PbMg$_{2}$N$_{2}$ (space group #164) was studied in PET-OMat-S (machine-learned potential), where its average volume per atom equals 14.9 Å³/atom.

Within PBE+D3(BJ), ordered In$_{2}$S$_{1.5}$Te$_{1.5}$ (space group #12) is found to have an average volume per atom of 27.0 Å³/atom.

Within PET-OMAD-S (machine-learned potential), HfZrNbN3 (space group P-3m1) (-2% uniaxial strain along [11-20]) is found to have an average volume per atom of 11.1 Å³/atom.

Within SevenNet-0 (machine-learned potential), Sc5AlN6 (space group C2/m) is found to have an average volume per atom of 11.0 Å³/atom.

Zn$_{3}$S$_{2}$Se (space group #156) was studied in DFT-PBEsol, where its average volume per atom equals 20.3 Å³/atom.

Within DFT-PBEsol, In$_{6}$AlPAs$_{6}$ (space group #8) (+1% (010) biaxial strain) is found to have an average volume per atom of 27.3 Å³/atom.

BaCaTi$_{2}$O$_{6}$ (space group #225) (-2.4% (001) biaxial strain) was studied in DFT-PBEsol, where its average volume per atom equals 11.7 Å³/atom.

Within DFT (r2SCAN), Pb$_{2}$WO$_{5}$ (space group #12) is found to have an average volume per atom of 17.7 Å³/atom.

Within DFT-PBEsol, TiMoN$_{2}$ (space group #12) is found to have an average volume per atom of 9.6 Å³/atom.

PbSi$_{6}$C (space group #1) was studied in PET-OMat-S (machine-learned potential), where its average volume per atom equals 19.1 Å³/atom.

Within DFT (LDA), ordered InP$_{0.25}$As$_{0.75}$ (space group #25) is found to have an average volume per atom of 26.5 Å³/atom.

L21 ZnCo$_{2}$Ge was studied in SevenNet-0 (machine-learned potential), where its average volume per atom equals 11.9 Å³/atom.

Mn$_{3}$Fe$_{3}$Sn$_{2}$ (space group #187) was studied in MACE-MPA-0 (machine-learned potential), where its average volume per atom equals 14.4 Å³/atom.

Within MACE-MPA-0 (machine-learned potential), Na$_{6}$GeSe (space group #187) is found to have an average volume per atom of 27.1 Å³/atom.

In experiments on HfN (Fm-3m), the volume is 11.53 Å³/atom (diffraction). Within DFT-PBE, rock-salt HfN (space group Fm-3m) is found to have an average volume per atom of 11.7 Å³/atom.

Experiment gives unstrained SiC (R3m) a volume of 10.36 Å³/atom (diffraction). Within MACE-MPA-0 (machine-learned potential), 4H-SiC (+2% (11$\bar{2}$0) biaxial strain) is found to have an average volume per atom of 10.9 Å³/atom.

In experiments on unstrained FeSe2 (Pnnm), the volume is 16.52 Å³/atom (198 K, diffraction). Within DFT-PBE, marcasite-type FeSe$_{2}$ (space group #58) (under uniaxial strain of +1.2% in the [010] direction) (remark: doubtful) is found to have an average volume per atom of 16.8 Å³/atom.

ZrS2 (space group P21/c) was studied in DFT (LDA), where its average volume per atom equals 19.1 Å³/atom.

Within PET-OMat-S (machine-learned potential), FePO3 (space group R3m) (-1% biaxial strain in the (0001) plane) is found to have an average volume per atom of 13.4 Å³/atom.

GeSnO2 (space group P4mm) was studied in DFT (LDA), where its average volume per atom equals 14.7 Å³/atom.

Within PET-MAD-S 1.6 (machine-learned potential), ordered Mg$_{0.5}$Zn$_{0.5}$O (space group #160) is found to have an average volume per atom of 11.8 Å³/atom.

In2B3N3As2 (space group R3m) (at 3 GPa) was studied in r2SCAN+rVV10, where its average volume per atom equals 12.5 Å³/atom.

Al$_{3}$B$_{3}$N$_{5}$P (space group #156) was studied in PBE+D3(BJ), where its average volume per atom equals 11.9 Å³/atom.

In$_{3}$Ga$_{5}$N$_{4}$As$_{4}$ (space group #156) (under uniaxial strain of -0.75% in the [1$\bar{1}$00] direction) was studied in DFT-PBE, where its average volume per atom equals 19.1 Å³/atom.

Experimentally, Au (Fm-3m) has a volume of 16.88 Å³/atom (293 K, diffraction). Au was studied in DFT (r2SCAN), where its average volume per atom equals 17.6 Å³/atom.

V$_{3}$CrO$_{4}$F$_{4}$ (space group #40) was studied in PBE+U, where its average volume per atom equals 11.5 Å³/atom.

Within DFT-PBE, GaAl$_{2}$BP$_{4}$ (space group #156) is found to have an average volume per atom of 18.6 Å³/atom.

In the lab, ZnO (P63mc) shows a volume of 11.90 Å³/atom (293 K, diffraction). ZnO (space group #129) was studied in DFT (LDA) (remark: doubtful: it relaxed to a cell whose proportions differ from the given one's by over 8%), where its average volume per atom equals 10.4 Å³/atom.

Ti$_{3}$N$_{2}$O$_{3}$ (space group #36) (+1.6% (001) biaxial strain) was studied in DFT-PBE, where its average volume per atom equals 11.9 Å³/atom.

AgNSe$_{3}$ (space group #161) was studied in DFT-PBE, where its average volume per atom equals 21.9 Å³/atom.

Measurements on CdSb (Pbca) find a volume of 28.46 Å³/atom (diffraction). Within SevenNet-0 (machine-learned potential), CdSb (space group #61) is found to have an average volume per atom of 30.4 Å³/atom.

MnFe$_{3}$N (space group #123) was studied in MACE-MPA-0 (machine-learned potential), where its average volume per atom equals 10.6 Å³/atom.